DFT results

Formula & Space group & Case & Functional & Result & experimental value \\
\hline
BaAg$_{2}$SnSe$_{4}$ (barium silver tin selenide) & I222 & +1.5% axial strain in the [001] direction & PBE & lattice parameter along the a axis 7.134 Å; b-axis lattice constant 7.655 Å; c 8.699 Å; ρ 5.506 g/cm³; avg. NN distance r$_{NN}$ 2.682 Å; distance from silver to the closest atom in its first coordination shell 2.565 Å & BaAg2SnSe4 (I222): a = 7.116, b = 7.499, c = 8.337 Å (on the paper's own axes); unstrained BaAg2SnSe4 (orthorhombic, I222): density 5.941 g/cm³ (calculated from X-ray cell) \\
TiCoAl$_{2}$ intermetallic & P4/mmm & - & EAM (force field) & VRH shear modulus G 41.92 GPa; isotropic Young's modulus in the Voigt–Reuss–Hill (VRH) scheme 111.5 GPa; elastic constant C$_{11}$ 144.3 GPa; elastic constant C$_{12}$ 102.1 GPa; elastic constant C$_{13}$ 89.02 GPa; elastic constant C$_{33}$ 139.5 GPa & - \\